Simulation summary

[GW (G0W0@PBE)] GeSi2 in No. 156, -1% uniaxial strain along [0001]: calculated lowest direct bandgap = 1.578 eV
[HSE06@PBE] CdK4P2 in No. 166: calculated lowest direct bandgap = 1.773 eV
[vdW-DF-cx] TiZnO2Cl2 in No. 25: calculated lowest direct bandgap = 2.088 eV
[r²SCAN] HgIn2S4 in I-4: calculated lowest direct bandgap = 1.553 eV; vs lab value: HgIn2S4 (Fd-3m): smallest direct gap 1.75 eV (optical reflection)
[HSE06+D3(BJ)] CdMgHF3 in No. 63, +1.5% biaxial strain in the (001) plane: calculated lowest direct bandgap = 6.256 eV
[HSE06@PBE] Al2O3 in No. 160, +1.5% uniaxial strain along [11-20], other dimensions held: calculated lowest direct bandgap = 5.588 eV; vs lab value: unstrained Al2O3 (α, R-3c): band gap 8.7 eV (single crystal)
[PBE] sinoite (Si2N2O), +1.2% uniaxial strain along [010]: calculated lowest direct bandgap = 4.889 eV
[HSE06@PBE] Nb2YLaO8 in No. 5, +2.25% shear strain between [001] and [010]: calculated lowest direct bandgap = 5.770 eV
[PBE0+D3(BJ)-ATM] TiSiO4 in No. 186, on the lattice of SnSiO4: calculated lowest direct bandgap = 6.086 eV
[GFN1-xTB (tight binding)] Ti3ZrO8 in No. 21, -2.4% uniaxial strain along [001], other dimensions held: calculated lowest direct bandgap = 1.724 eV
[PBE0@PBE] GeSi2O6 in C222, +3% uniaxial strain along [010]: calculated lowest direct bandgap = 7.303 eV
[HSE06@PBE] AgNbS3 in R3c: calculated lowest direct bandgap = 1.184 eV
[HSE06] PbLi2GeS4 in No. 82: calculated lowest direct bandgap = 2.618 eV
[PBE] pyrite-type PtP2: calculated lowest direct bandgap = 1.488 eV
[GW (G0W0@PBE)] orthorhombic SiSe2, +3% biaxial strain in the (100) plane: calculated lowest direct bandgap = 3.622 eV
[r²SCAN+D3(BJ)] SnZrS2Se2 in No. 8, -1.2% biaxial strain in the (100) plane (remark: doubtful: the gap is so narrow that the bands may be crossed or inverted): calculated lowest direct bandgap = 0.641 eV
[WC] LaH2F in P6/mmm, +2% uniaxial strain along [11-20], other dimensions held: calculated lowest direct bandgap = 2.331 eV
[HSE06] CdO in No. 136: calculated lowest direct bandgap = 1.128 eV; vs lab value: CdO (Fm-3m): smallest direct gap 2.22 eV (polycrystal, optical, degenerate n-type, annealed at 800 C, Burstein-shifted, photocurrent spectroscopy)
[PBE+D3(BJ)] Na2CO3 in C2/m, +3% biaxial strain in the (010) plane: calculated lowest direct bandgap = 3.657 eV
[HSE03] ScGaN2 in Pmmn: calculated lowest direct bandgap = 2.502 eV
[revTPSS] Al4GaSb5 in No. 160: calculated lowest direct bandgap = 0.667 eV; vs lab value: Al0.8Ga0.2Sb (alloy, F-43m): band gap 1.49 eV (300 K, cast ingot, p-type 8.6e17 to 2.8e18 cm-3, optical)
[PBEsol] anti-K2NiF4-type Ba4As2O: calculated lowest direct bandgap = 0.541 eV
[PBEsol] Pb2STe in C2/m, -3% uniaxial strain along [001] (remark: doubtful: the gap is so narrow that the bands may be crossed or inverted): calculated lowest direct bandgap = 0.388 eV
[HSE06] ZrTiO4 in I41/a: calculated lowest direct bandgap = 5.013 eV; vs lab value: ZrTiO4 (alloy, Pbcn): band gap 3.65 eV (diffuse reflectance at room temperature)